Simulation summary

Task: estimate the LDA result for Rh₅Sn₃ (Cmmm, no. 65).
Answer: N(E) within ~0.2 eV of EF 0.562 states/eV per atom

Task: estimate the r2SCAN result for Ga₃NiY₄ (Imm2, no. 44).
Answer: N(E) within ~0.2 eV of EF 0.746 states/eV per atom

Q: What does r2SCAN give for ordered Mg₀.₂₅Hg₀.₇₅Se₀.₇₅Te₀.₂₅ (P3m1, no. 156)?
A: The minimum optical phonon frequency ω_min at the Γ point (imaginary modes negative) is 16.58 cm⁻¹.

Task: estimate the LAK result for ZrTaCSn (P3m1) (P3m1 order with 33% unlike pairs) (remark: doubtful: it includes the strain energy of another functional's geometry).
Answer: relative energy vs. P3̄m1 ordering 1.308 meV per atom

Task: estimate the rev-vdW-DF2 result for Ta2WMoSe8 (P-6m2) (+0.8% uniaxial strain along [11-20]).
Answer: mean atomic volume 21.4 A^3/atom

Q: What does MACE-MPA-0 (machine-learned potential) give for CoGeHf (Pnma, no. 62) (+2.4% biaxial strain parallel to (001), zero out-of-plane strain)?
A: The ΔE vs. the undeformed cell is 18.52 meV per atom and the mean biaxial stress (tension positive) is 7.599 GPa.

Task: estimate the PBEsol+DMFT result for O₈ScTa₂V (P2, no. 3) ((001)-plane biaxial strain: -1.5%).
Answer: computed electronic band gap 1.35 eV

Task: estimate the rVV10 result for SSb (P3̄m1, no. 164) ((0001)-plane biaxial strain: -0.5%).
Answer: ΔE vs. the undeformed cell 0.364 meV per atom and mean biaxial stress (tension positive) -0.443 GPa

Task: estimate the SG4 result for GeNiSn₂Sr (I4mm, no. 107).
Answer: mean atomic volume 22.1 A^3/atom

Task: estimate the r2SCAN result for CuAg (Pmma).
Answer: mean atomic volume 14.5 A^3/atom

Task: estimate the PBEsol result for CaF₆MgRb₂ (Fm3̄m, no. 225).
Answer: mean atomic volume 15.2 A^3/atom

Task: estimate the r2SCAN result for Cr₃V₅ (P4/mmm, no. 123) (+1% [110] uniaxial strain).
Answer: N(E) within ~0.2 eV of EF 1.131 states/eV per atom, ΔE vs. the undeformed cell -0.188 meV per atom and stress along the uniaxial loading direction (positive for tension) -0.331 GPa

Task: estimate the PET-OMat-S (machine-learned potential) result for In₂P₄Pb₃Zn₂ (P3̄m1, no. 164).
Answer: minimum optical phonon frequency ω_min at the Γ point (imaginary modes negative) 16.60 cm⁻¹

Q: What does HSE06 give for AlCo₇MoTa₃ (P3m1, no. 156)?
A: The N(E) within ~0.4 eV of EF is 0.466 states/eV per atom, the electron spin polarization in an energy window around EF is 1.66 % and the maximum local spin moment is 2.280 μB.

Q: What does LDA give for B1 chromium monocarbide (-3% biaxial strain parallel to (001), zero out-of-plane strain)?
A: The N(E) within ~0.2 eV of EF is 0.956 states/eV per atom, the Fermi velocity averaged over the Fermi surface is 3.396 10⁵ m/s and the maximum local spin moment is 0.002 μB.

Task: estimate the r2SCAN result for Pd2Pt2Al (I4/mmm) (+3% uniaxial strain along [100], other dimensions held).
Answer: N(E) within ~0.2 eV of EF 0.954 states/eV per atom, ΔE vs. the undeformed cell 10.55 meV per atom and stress along the uniaxial loading direction (positive for tension) 7.241 GPa

Q: What does r2SCAN give for AsNiTi₂ (P2₁/m, no. 11)?
A: The computed electronic band gap is 0.00 eV.

Q: What does PBEsol give for CaPb2Te3 (Immm)?
A: The computed direct gap Eg,dir is 1.339 eV.

Task: estimate the MACE-MPA-0 (machine-learned potential) result for RuCu2 (Cmcm).
Answer: shear modulus (VRH average) 53.95 GPa, aggregate Young's modulus Y (VRH) 147.2 GPa, isotropic Poisson ratio (VRH) 0.364, aggregate compressional wave velocity VP 5.036 km/s, polycrystalline transverse sound velocity 2.327 km/s and θD^el 334.7 K

Task: estimate the PBEsol result for gamma-MoNi₃.
Answer: mean atomic volume 11.4 A^3/atom
Experiment gives it a volume of 11.90 Å³/atom (diffraction).

Task: estimate the r2SCAN result for Al₄Co₁₀NiPt (Imm2, no. 44) (-3% [100] uniaxial strain) (remark: doubtful: the cells may be in different spin or electronic states, so their differences needn't come from the stated change).
Answer: net magnetic moment μ 0.92 μ_B/atom

Q: What does PBEsol give for YAP (yttrium orthoaluminate) (+1% biaxial strain parallel to (001), zero out-of-plane strain)?
A: The harmonic average of the effective mass of holes over crystal directions is 1.101 m_0, the ΔE vs. the undeformed cell is 2.574 meV per atom and the mean biaxial stress (tension positive) is 4.417 GPa.

Q: What does PET-OMat-S+D3(BJ) (machine-learned potential) give for montroydite (mercuric oxide) (remark: without LO-TO splitting)?
A: The highest optical phonon frequency at Γ is 559 cm⁻¹.

Task: estimate the r2SCAN result for Al₄Pd₂Sc₃ (P6̄, no. 174).
Answer: computed electronic band gap 0.00 eV

Q: What does HSE06 give for MgInSnPb (P4mm) (remark: doubtful: it includes the strain energy of another functional's geometry)?
A: The formation energy from the elements is -0.02 eV atom⁻¹.

Task: estimate the r²SCAN+D3(BJ) result for C₇H₁₁NO₄ (P2₁, no. 4) (under an applied pressure of 4 GPa).
Answer: longest N bond length in the first coordination shell 1.463 Å and (V − V0)/V0 -13.01 %

Q: What does PET-OMat-S (machine-learned potential) give for Ca₂Pt₆Si (C2/m, no. 12)?
A: The bulk modulus is 140 GPa.

Q: What does SevenNet-l3i5 (machine-learned potential) give for Ni7SnAl4 (P-3m1)?
A: The mean atomic volume is 12.6 A^3/atom.

Task: estimate the PET-OMAD-S (machine-learned potential) result for N₄TaZr₄ (I4/m, no. 87).
Answer: mean atomic volume 12.7 A^3/atom

Q: What does PET-OMAD-S (machine-learned potential) give for Bi₂Te₃ (bismuth telluride) (R3̄m, no. 166) (under an applied pressure of 3 GPa)?
A: The mean atomic volume is 30.3 A^3/atom.
Experimentally, Bi2Te3 (R-3m) at ambient pressure has a volume of 33.87 Å³/atom (diffraction).

Q: What does SevenNet-l3i5 (machine-learned potential) give for Sc₂SnTe₄ (R3̄m, no. 166) (remark: doubtful: it includes the strain energy of another functional's geometry)?
A: The formation energy from the elements is -0.40 eV atom⁻¹.

Q: What does MVS give for BRh₃Ta (Pm3̄m, no. 221)?
A: The computed electronic band gap is 0.00 eV.